Volume: calculated and measured

monoclinic tetrathiafulvalene (C6H4S4): calculated: r2SCAN+D3(BJ) 13.55 Å³/atom; r2SCAN+rVV10 13.48 Å³/atom; PET-OMAD-S+D3(BJ) (machine-learned potential) 12.28 Å³/atom; r2SCAN+D4 13.71 Å³/atom; HSE06+D3(BJ) 13.43 Å³/atom; PET-MAD-S 1.6+D3(BJ) (machine-learned potential) 13.23 Å³/atom; rVV10 13.58 Å³/atom | measured: 13.85 Å³/atom (98 K, diffraction); 14.38 Å³/atom (290 K, diffraction)
K2Sb2(SO4)F6 (P21/c): calculated: r2SCAN 16.26 Å³/atom | measured: 16.34 Å³/atom (diffraction)
calcite LuBO3 (R-3c): calculated: SevenNet-l3i5 (machine-learned potential) 11.35 Å³/atom; PBEsol 11.24 Å³/atom; LDA 10.88 Å³/atom; PBE 11.6 Å³/atom; HSE06 11.37 Å³/atom; PBE0 11.36 Å³/atom; CHGNet 0.3.0 (machine-learned potential) 11.33 Å³/atom; r2SCAN 11.27 Å³/atom | measured: 11.31 Å³/atom (diffraction)
H5BNCl (Cmc21): calculated: LDA 8.588 Å³/atom; r2SCAN+D3(BJ) 9.628 Å³/atom; rev-vdW-DF2 9.766 Å³/atom; HSE06+D3 10.02 Å³/atom; r2SCAN+rVV10 9.74 Å³/atom; SevenNet-l3i5+D3(BJ) (machine-learned potential) 9.536 Å³/atom | measured: 10.29 Å³/atom (150 K, diffraction)